Calculated properties

Q: What does DFT-PBEsol give for GaIn3Cu4O8 (space group No. 10) (under 3 GPa)?
A: The lattice constant a is 5.539 Å, the lattice constant b is 3.189 Å, the lattice constant c is 11.50 Å, the density is 6.507 g/cm³, the mean distance to the nearest neighbour is 1.894 Å and the shortest distance from Ga to its first shell of neighbours is 1.983 Å.

Q: What does PET-MAD-S 1.6 (machine-learned potential) give for Al3Ga3P5As (space group No. 25) (under uniaxial strain of -1% in the [100] direction)?
A: The energy relative to the unstrained cell is 0.784 meV/atom and the uniaxial stress, positive in tension is -1.227 GPa.

Task: estimate the vdW-DF-C09 result for AgAsCl4 (space group No. 2) (in the AgSbCl4 lattice).
Answer: density of states within about 0.2 eV of the Fermi level 0.771 states/eV per atom

Task: estimate the HSE06@PBE result for Ba2CaWO6 (barium calcium tungstate) (space group No. 225) (biaxially strained by +1.6% in the (001) plane).
Answer: calculated band gap 4.51 eV
Experiment gives unstrained Ba2CaWO6 (I4/m) a band gap of 3.6 eV (powder, diffuse reflectance).

Q: What does DFT-r2SCAN give for Ga5InN6 (space group No. 8)?
A: The volume is 12.1 Å³ per atom.

Task: estimate the DFT-PBEsol result for Au2NaN (space group No. 123) (remark: doubtful).
Answer: elastic constant C44 6.11 GPa and Poisson's ratio (Hill average) 0.353

Task: estimate the rigid-ion Morse (force field) result for Si2GeO6 (space group No. 21) (biaxially strained by +2.4% in the (100) plane).
Answer: energy relative to the unstrained cell 10.28 meV/atom and mean in-plane stress, positive in tension 4.629 GPa

Task: estimate the DFT-PBE result for SrTiO3 (STO) (space group No. 38).
Answer: volume 12.3 Å³ per atom
In the lab, SrTiO3 (Pm-3m) shows a volume of 11.85 Å³/atom (diffraction).